BEEF-vdW gives HfVSb (space group I4/mmm) a cell volume per atom of 19.4 Å³/atom. PBEsol gives V5S4 (space group I4/m) (+2.4% biaxial strain in the (100) plane) a cell volume per atom of 14.1 Å³/atom. Experiment gives unstrained V5S4 (I4/m) a volume of 14.47 Å³/atom (diffraction). MACE-MPA-0 (machine-learned potential) predicts that CoPt (space group Pnma) has a cell volume per atom of 13.5 Å³/atom. As measured, CoPt (P4/mmm) has a volume of 13.34 Å³/atom (diffraction). TM predicts that face-centered cubic Rh (-1.2% uniaxial deformation along [111]) has a cell volume per atom of 13.6 Å³/atom. When unstrained Rh (Fm-3m) is measured, the volume is 13.75 Å³/atom (diffraction).